First-principles data

At the LDA level, Pt substituting for Ag in Ag (Fm-3m) (1 in 27) shows an a-axis lattice constant of 3.997 angstrom, an average distance from the dopant site to its 12 nearest neighbors of 2.818 angstrom and an atomic volume change ΔΩ/Ω_0 of -0.439 %.
At the LDA level, α-TiNI (remark: doubtful: it includes the strain energy of another functional's geometry) shows a formation energy per atom of -1.5 eV/atom.
At the PET-OMAD-S+D3(BJ) (machine-learned potential) level, alpha-BeCl2 (Ibam) shows a mean atomic volume of 21 Å3/atom. In experiments on it, the volume is 22.58 Å³/atom (diffraction).
According to SevenNet-0 (machine-learned potential), cubic GaMo4S8 has a mean atomic volume of 18 Å3/atom. In the lab, GaMo4S8 (F-43m) shows a volume of 17.77 Å³/atom (diffraction).
According to PW91, the SnAg3(1 0 0) surface (Pmmn, no. 59) (9.6 Å slab) has a DOS near E_F (about ±0.2 eV) of 0.275 states/eV per atom.
According to PBE+D3(BJ), chlorine replacing selenium (ClSe) (site 2 of 6) in NbTaSSe3 (P3m1, no. 156) (on 1 of 18 sublattice sites) (remark: doubtful) has a DOS near E_F (about ±0.4 eV) of 0.651 states/eV per atom.
According to PBEsol, gallium replacing antimony (GaSb) in BiNb6Sb (Pm-3, no. 200) (on 1 of 4 sublattice sites) has an a-axis lattice constant of 5.256 angstrom, an average distance from the dopant site to its 12 nearest neighbors of 2.891 angstrom and an atomic volume change ΔΩ/Ω_0 of -0.590 %.
According to PBEsol+D3, ZnPb3O4 (P4mm) has a calculated largest energy gap near the Fermi level of 1.471 eV and a calculated ε(lowest unoccupied) − ε(highest occupied) of 1.471 eV.
At the PBEsol level, the CuTi(11-20) surface (P-6m2, no. 187) (5.3 Å slab) shows a surface energy γ of 1.8 J/m^2.
According to PBEsol, GeSiAs2O (Cc, no. 9) has an a-axis lattice constant of 10.54 angstrom, a unit-cell edge length b of 6.343 angstrom, a lattice parameter c of 6.096 angstrom, a calculated density of 4.345 g/cm³, an average nearest-neighbor distance of 1.988 angstrom and a conventional unit-cell parameter β of 90.43 deg.
At the PBEsol level, Ga2InN3 (P3m1, no. 156) shows a calculated largest energy gap near the Fermi level of 0.462 eV and a calculated ε(lowest unoccupied) − ε(highest occupied) of 0.462 eV.
According to PBE, the (10-10) surface of NbRu3Al2 (P-3m1) (3.8 Å film) has a surface energy γ of 2.6 J/m^2.
At the PBEsol level, the Al2Ti(0 0 1) surface (Cmcm, no. 63) (7.5 Å slab) shows an average nearest-neighbor distance of 2.706 angstrom, an extent of the slab's atomic coordinates along the surface normal of 5.660 angstrom and a min. internuclear distance of 2.668 angstrom.
At the PET-OMAD-S (machine-learned potential) level, In2ScY9N12 (C2/m, no. 12) shows a mean atomic volume of 14 Å3/atom.
At the vdW-DF-C09 level, an ultrathin sheet of 2H-TaS2 (P63/mmc, no. 194) (2-layer) shows an E_vac − E_F of 6.1 eV. In experiments on TaS2 (P63/mmc), the work function is 5.6 eV.
At the r2SCAN+rVV10 level, an ultrathin sheet of ZrHfS4 (C2/m, no. 12) (3-layer) shows a conduction band minimum below the vacuum level of 5.4 eV.
According to HSE06, NbCrO4 (I-4m2, no. 119) has a highest spin magnetic moment among all atomic sites of 2.862 μB.
At the PBEsol+D3 level, an ultrathin sheet of BiSbTe3 (P21/m, no. 11) (2-layer) shows an E_vac − E_VBM of 4.8 eV.
According to rVV10, a neutral Br vacancy (7-fold site) in BaThBr6 (Pmma) (32-atom cell) has a mean radial displacement of the defect's first coordination shell (positive outward) of -0.013 angstrom and a largest displacement of a host atom of 0.461 angstrom.
According to r²SCAN, the neutral carbon vacancy (VC) (site 1 of 2) in Ti4C3N (R-3m, no. 166) (simulation box of 32 atoms) has a DOS near E_F (about ±0.4 eV) of 0.254 states/eV per atom.
According to PBEsol, the Nb2CN(11-20) surface (P3m1, no. 156) (9.8 Å slab) has a DOS near E_F (about ±0.2 eV) of 0.563 states/eV per atom.
According to PBE, the PbGeSi4(11-20) surface (P3m1, no. 156) (8.1 Å slab) has a surface energy γ of 0.8 J/m^2.
According to SevenNet-l3i5 (machine-learned potential), Cu3Au-type Pt3V has a formation energy per atom of -0.5 eV/atom. Experimentally, Pt3V (I4/mmm) has a formation enthalpy of -110 kJ/mol (direct synthesis calorimetry at 1473 K).
At the r2SCAN+rVV10 level, the neutral titanium vacancy (VTi) in beta-TiCl3 (P63/mcm, no. 193) (simulation box of 24 atoms) (remark: doubtful) shows a total magnetic moment per cell of 0.067 μB.
At the PBEsol level, Bi substituting for Si (site 2 of 3) in NbSiC2 (P3m1) (16.7% Bi) shows a DOS near E_F (about ±0.4 eV) of 0.299 states/eV per atom.
At the LAK level, an ultrathin sheet of BiSnSbTe4 (R-3m, no. 166) (layer count 1) (remark: doubtful) shows a conduction band minimum below the vacuum level of 4.0 eV.
According to PBEsol, the GaInAlPSb2(1 1 0) surface (C2221, no. 20) (17.2 Å slab) has an E_vac − E_VBM of 4.5 eV.
At the r2SCAN+rVV10 level, an ultrathin sheet of BiSb3Te6 (Pm, no. 6) (2-layer) shows a conduction band minimum below the vacuum level of 4.3 eV.
At the PBE level, the (001) surface of HfZr2N3 (I4/mmm) (20.6 Å film) shows an average nearest-neighbor distance of 2.255 angstrom, an extent of the slab's atomic coordinates along the surface normal of 18.41 angstrom and a min. internuclear distance of 2.188 angstrom.
According to r²SCAN, a neutral Si vacancy (site 2 of 2) in SiCO4 (P2) (36-atom cell, from the pure elements) (remark: doubtful: it includes the strain energy of another functional's geometry) has a ΔE_f of 15.1 eV.
According to PET-OMat-S (machine-learned potential), CsCl-type CoSi has a mean atomic volume of 11 Å3/atom.
At the r2SCAN+D3(BJ)-ATM level, the Al7Ga(11-20) surface (R-3m, no. 166) (4.1 Å slab) shows an E_vac − E_F of 4.2 eV.